{"formula": "Ti2Ta2CoAl7", "sg": "Imm2, orthorhombic", "xc": "r2SCAN meta-GGA", "volume per atom [Å^3/atom]": 15.3}
{"formula": "Be4CdS5", "sg": "P3m1", "xc": "DFT (PBEsol)", "volume per atom [Å^3/atom]": 16.0}
{"formula": "δ-GaSe", "sg": "P63mc", "case": "-1.2% uniaxial strain along [1-100]", "xc": "rev-vdW-DF2", "calculated minimum vertical band gap [eV]": 0.786, "experiment": "GaSe (P63mc): band gap 3.0 eV (film, 2 layers, 77 K, scanning tunnelling spectroscopy)"}
{"formula": "MgNi2Ga", "sg": "Fm-3m, cubic", "xc": "r2SCAN meta-GGA", "formation energy from the elements [eV atom⁻¹]": -0.30}
{"formula": "ordered Cd0.2Zn0.8S0.4Se0.6", "sg": "R3m, rhombohedral", "case": "(0001) biaxial strain, ε = +1.2%", "xc": "HSE06 hybrid DFT", "calculated electronic band gap [eV]": 2.32}
{"formula": "ordered InP0.2As0.8", "sg": "Imm2, orthorhombic", "case": "(100) biaxial strain, ε = +0.75%", "xc": "GFN1-xTB (tight binding)", "volume per atom [Å^3/atom]": 28.0}
{"formula": "InB4P3N2", "sg": "R3m, rhombohedral", "xc": "r2SCAN+rVV10", "volume per atom [Å^3/atom]": 11.2}
{"formula": "LaAu5", "sg": "F-43m, cubic", "xc": "vdW-DF-C09", "volume per atom [Å^3/atom]": 19.6}